DFT results

ScVC2 (space group R-3m) by PET-OMat-S (machine-learned potential) => bulk modulus 221 GPa
Ru2Co2Cu3Al7 (space group P4mm) by PET-OMat-S (machine-learned potential) => lowest optical phonon at the zone centre (negative if imaginary) 60.42 cm⁻¹
trigonal ordered HgSe0.75Te0.25 (space group P3m1, trigonal), on the lattice of Cd4Se3Te by DFT (r2SCAN) => bulk modulus 52 GPa
Co6PdGaN2 (space group P4/mmm) by DFT-PBE => density of states within about 0.2 eV of the Fermi level 1.049 states/eV per atom, spin polarisation near the Fermi level -58.90 %, largest spin moment on one atom 1.422 μB
CrMoN2 (space group Pmm2), -0.5% biaxial strain in the (001) plane by vdW-DF-cx => volume 9.0 Å³/atom
PtS, sheet by DFT (LDA) => theoretical band gap 0.00 eV
WC-type VN (space group P-6m2), +2% uniaxial strain along [1-100] by GFN1-xTB (tight binding) (remark: without LO-TO splitting) => highest zone-center phonon frequency 398 cm-1
NaNbO3 (space group R3c) by DFT-PBEsol => volume 11.9 Å³/atom; vs measured: volume 11.93 Å³/atom (84 K, diffraction)
MnFeNi2 (space group I-4m2), +2.4% biaxial strain in the (001) plane by MEAM (force field) (remark: not the ground state) => energy relative to the unstrained cell 7.728 meV/atom, mean in-plane stress, positive in tension 4.122 GPa
cubic GaN, +1% biaxial strain in the (110) plane by GW (G0W0@PBEsol) => theoretical smallest direct gap 2.718 eV; vs measured: unstrained GaN (zincblende, F-43m): band gap 3.3 eV (0 K)
In5PAs4 (space group Cm), -4.5% biaxial strain in the (001) plane by HSEsol => theoretical band gap 0.52 eV
hexagonal V6BiSb (space group P-6m2, hexagonal), +1% biaxial strain in the (11-20) plane by DFT-PBE => density of states within about 0.2 eV of the Fermi level 0.825 states/eV per atom, energy relative to the unstrained cell 1.069 meV/atom, mean in-plane stress, positive in tension 2.239 GPa